We ran r2SCAN on rhombohedral Zr₂₁Lu₆C₂₆ [R3̄m] and found that its largest local moment is 0.02 Bohr magnetons, its magnetization is 0.01 T and its magnitude of the spin polarization at the Fermi level is 19 %.

We ran r2SCAN+U on triclinic Mn₁₇Mg₁₃O₄₈ [P1̄] and found that its largest local moment is 2.60 Bohr magnetons, its magnetization is 0.69 T and its lowest energy among non-FM spin configurations, referenced to FM is 2 meV per magnetic atom.

When orthorhombic Fe₃Re₃V₁₀Sb₂ [Pmm2] is calculated with r2SCAN, the largest local moment is 2.57 Bohr magnetons, the magnetization is 0.19 T and the magnitude of the spin polarization at the Fermi level is 15 %.

We ran r2SCAN+U on rhombohedral Mo₃Fe₂O₁₂ [R3̄c] and found that its largest local moment is 4.03 Bohr magnetons, its magnetization is 0.00 T and its lowest energy among non-FM spin configurations, referenced to FM is -6 meV per magnetic atom. As measured, Mo3Fe2O12 (monoclinic, P21/c) has an ordered moment of 4.34 μB (for Fe, 2 K, average over the Fe sites, powder neutron diffraction).

We ran r2SCAN on AgRhO3 [R-3] and found that its largest local moment is 0.47 Bohr magnetons, its magnetization is 0.00 T, its magnitude of the spin polarization at the Fermi level is 0.00 % and its lowest energy among non-FM spin configurations, referenced to FM is -25 meV per magnetic atom.

When MnO(PO4) [Pnma] is calculated with r2SCAN+U, the largest local moment is 2.40 Bohr magnetons, the magnetization is 0.00 T and the lowest energy among non-FM spin configurations, referenced to FM is -8 meV per magnetic atom.

When monoclinic GdBa₃₅Ge₁₅SiO₄ [Pm] is calculated with r2SCAN, the largest local moment is 7.21 Bohr magnetons, the magnetization is 0.00 T and the lowest energy among non-FM spin configurations, referenced to FM is -1 meV per magnetic atom.

We ran r2SCAN+rVV10 on tetragonal GaZn₃Ni₅As [P4mm] (remark: the magnetic order is undecided) and found that its largest local moment is 0.17 Bohr magnetons, its magnetization is 0.03 T, its magnitude of the spin polarization at the Fermi level is 8 % and its lowest energy among non-FM spin configurations, referenced to FM is 0.0 meV per magnetic atom.

We ran r2SCAN+D4 on orthorhombic YLu₂C [Immm] and found that its largest local moment is 0.20 Bohr magnetons, its magnetization is 0.00 T, its magnitude of the spin polarization at the Fermi level is 0.00 % and its lowest energy among non-FM spin configurations, referenced to FM is -11 meV per magnetic atom.

When Mn2Ni4InGa [P4/mmm] is calculated with r2SCAN, the largest local moment is 3.83 Bohr magnetons, the magnetization is 1.07 T, the magnitude of the spin polarization at the Fermi level is 4 % and the lowest energy among non-FM spin configurations, referenced to FM is 48 meV per magnetic atom. Experimentally, Mn2Ni4InGa (alloy, Fm-3m) has a saturation moment per atom of 1.034 μB (6 K, SQUID magnetometry).

When MnAl2B [Pmmm] is calculated with r2SCAN, the largest local moment is 2.16 Bohr magnetons, the magnetization is 0.00 T, the magnitude of the spin polarization at the Fermi level is 0.00 % and the lowest energy among non-FM spin configurations, referenced to FM is -77 meV per magnetic atom.

When TaNbS3 [Cmc21] is calculated with r2SCAN, the largest local moment is 0.86 Bohr magnetons, the magnetization is 0.00 T, the magnitude of the spin polarization at the Fermi level is 0.00 % and the lowest energy among non-FM spin configurations, referenced to FM is -116 meV per magnetic atom.

When CuFe7Si4O16 [Pc] is calculated with r2SCAN+U, the largest local moment is 3.50 Bohr magnetons, the magnetization is 0.00 T and the lowest energy among non-FM spin configurations, referenced to FM is -14 meV per magnetic atom.

We ran r2SCAN on hexagonal Ti₃Si₂ [P6₃22] (remark: the magnetic order is undecided) and found that its largest local moment is 0.10 Bohr magnetons, its magnetization is 0.01 T, its magnitude of the spin polarization at the Fermi level is 1 % and its lowest energy among non-FM spin configurations, referenced to FM is 1 meV per magnetic atom.

When monoclinic V₇La₂₃SrBO₄₈ [Pm] is calculated with HSE06 (remark: the magnetic order is undecided), the largest local moment is 1.44 Bohr magnetons, the magnetization is 0.12 T and the lowest energy among non-FM spin configurations, referenced to FM is 0.0 meV per magnetic atom.

When orthorhombic Sn₃Ga₄Ti₁₀ [Pmma] is calculated with r2SCAN (remark: the magnetic order is undecided), the largest local moment is 0.60 Bohr magnetons, the magnetization is 0.00 T, the magnitude of the spin polarization at the Fermi level is 0.00 % and the lowest energy among non-FM spin configurations, referenced to FM is -3 meV per magnetic atom.